{"compound": "MgZn4S5", "space_group": "I-4m2", "method": "PBEsol", "remark": "without LO-TO splitting", "highest phonon wavenumber at q = 0 (without LO–TO splitting) [cm⁻¹]": 405}
{"compound": "Ba2TlVO6", "space_group": "I4/m, no. 87", "system": "same cell size and shape as Ba2TlNbO6", "method": "HSE06", "remark": "doubtful; without LO-TO splitting", "highest phonon wavenumber at q = 0 (without LO–TO splitting) [cm⁻¹]": 698}
{"compound": "D022 TaPd3", "space_group": "I4/mmm, no. 139", "system": "+3.6% uniaxial deformation along [100]", "method": "PBEsol", "remark": "without LO-TO splitting", "highest phonon wavenumber at q = 0 (without LO–TO splitting) [cm⁻¹]": 210}
{"compound": "IrWO5", "space_group": "Amm2, no. 38", "method": "PBEsol", "remark": "without LO-TO splitting", "highest phonon wavenumber at q = 0 (without LO–TO splitting) [cm⁻¹]": 943}
{"compound": "Lu3AgO6", "space_group": "P-1, no. 2", "method": "SevenNet-l3i5 (machine-learned potential)", "remark": "without LO-TO splitting", "highest phonon wavenumber at q = 0 (without LO–TO splitting) [cm⁻¹]": 608}
{"compound": "ZrAgSn", "space_group": "I4mm, no. 107", "method": "PBEsol", "remark": "without LO-TO splitting", "highest phonon wavenumber at q = 0 (without LO–TO splitting) [cm⁻¹]": 168}
{"compound": "GaB2P3", "space_group": "P3m1", "system": "-0.8% biaxial strain in the (0001) plane", "method": "PBEsol", "remark": "without LO-TO splitting", "highest phonon wavenumber at q = 0 (without LO–TO splitting) [cm⁻¹]": 748}
{"compound": "Ti2MoAu", "space_group": "P4/mmm, no. 123", "method": "PBEsol", "remark": "without LO-TO splitting", "highest phonon wavenumber at q = 0 (without LO–TO splitting) [cm⁻¹]": 310}
{"compound": "zinc-blende indium nitride", "system": "biaxially strained by -1.2% in the (001) plane", "method": "PBEsol", "remark": "without LO-TO splitting", "highest phonon wavenumber at q = 0 (without LO–TO splitting) [cm⁻¹]": 466, "experimental value": "InN (F-43m): highest zone-centre phonon 457 cm⁻¹ (film, Raman scattering)"}
{"compound": "1T-niobium ditelluride", "space_group": "P-3m1, no. 164", "system": "external pressure of 0.5 GPa", "method": "HSE06+D3(BJ)", "remark": "without LO-TO splitting", "highest phonon wavenumber at q = 0 (without LO–TO splitting) [cm⁻¹]": 284, "experimental value": "NbTe2 (monoclinic distorted 1T, C2/m) at ambient pressure: highest zone-centre phonon 254.1 cm⁻¹ (Raman spectroscopy)"}
{"compound": "Lu2WMo", "space_group": "P4mm, no. 99", "method": "PBEsol", "remark": "without LO-TO splitting", "highest phonon wavenumber at q = 0 (without LO–TO splitting) [cm⁻¹]": 236}
{"compound": "barium zirconate", "space_group": "R-3c, no. 167", "method": "PBEsol", "remark": "without LO-TO splitting", "highest phonon wavenumber at q = 0 (without LO–TO splitting) [cm⁻¹]": 790, "experimental value": "BaZrO3 (cubic perovskite, Pm-3m): highest zone-centre phonon 520 cm⁻¹ (ceramic, IR spectroscopy)"}
{"compound": "LiAgPb2Br6", "space_group": "R3, no. 146", "method": "MACE-MPA-0 (machine-learned potential)", "remark": "without LO-TO splitting", "highest phonon wavenumber at q = 0 (without LO–TO splitting) [cm⁻¹]": 182}
{"compound": "ZnHfO3", "space_group": "R3c, no. 161", "method": "PBEsol", "remark": "without LO-TO splitting", "highest phonon wavenumber at q = 0 (without LO–TO splitting) [cm⁻¹]": 745}
{"compound": "rhombohedral LaGaO3", "space_group": "R-3c", "method": "r2SCAN", "remark": "without LO-TO splitting", "highest phonon wavenumber at q = 0 (without LO–TO splitting) [cm⁻¹]": 719}
{"compound": "copper(I) cyanide", "space_group": "P6mm, no. 183", "method": "rev-vdW-DF2", "remark": "without LO-TO splitting", "highest phonon wavenumber at q = 0 (without LO–TO splitting) [cm⁻¹]": 2227}
{"compound": "SrCaI4", "space_group": "P2/m, no. 10", "method": "rVV10", "remark": "without LO-TO splitting", "highest phonon wavenumber at q = 0 (without LO–TO splitting) [cm⁻¹]": 187}
{"compound": "Hg3Mg3S5Te", "space_group": "P3m1, no. 156", "method": "r2SCAN", "remark": "without LO-TO splitting", "highest phonon wavenumber at q = 0 (without LO–TO splitting) [cm⁻¹]": 378}
{"compound": "TaPt2SSe5", "space_group": "P3m1", "system": "+1.6% biaxial strain in the (0001) plane, other dimensions held", "method": "rVV10", "remark": "without LO-TO splitting", "highest phonon wavenumber at q = 0 (without LO–TO splitting) [cm⁻¹]": 294}
{"compound": "Au2Al2Se3Te", "space_group": "C2, no. 5", "system": "external pressure of 2 GPa", "method": "r2SCAN", "remark": "without LO-TO splitting", "highest phonon wavenumber at q = 0 (without LO–TO splitting) [cm⁻¹]": 375}
{"compound": "MgCdSSe", "space_group": "P3m1, no. 156", "system": "external pressure of 8 GPa", "method": "PET-OMat-S (machine-learned potential)", "remark": "without LO-TO splitting", "highest phonon wavenumber at q = 0 (without LO–TO splitting) [cm⁻¹]": 377}
{"compound": "Mg3ZnO4", "space_group": "R-3m, no. 166", "system": "+0.8% uniaxial deformation along [1-100]", "method": "PBEsol", "remark": "without LO-TO splitting", "highest phonon wavenumber at q = 0 (without LO–TO splitting) [cm⁻¹]": 646}
{"compound": "NbCoGa2", "space_group": "P4/mmm, no. 123", "system": "under uniaxial strain of -3% in the [100] direction, other dimensions fixed", "method": "MACE-MPA-0 (machine-learned potential)", "remark": "without LO-TO splitting", "highest phonon wavenumber at q = 0 (without LO–TO splitting) [cm⁻¹]": 247}
{"compound": "Ra2SrCaBr8", "space_group": "C2/m, no. 12", "system": "under uniaxial strain of +3% in the [010] direction, other dimensions fixed", "method": "r2SCAN", "remark": "without LO-TO splitting", "highest phonon wavenumber at q = 0 (without LO–TO splitting) [cm⁻¹]": 151}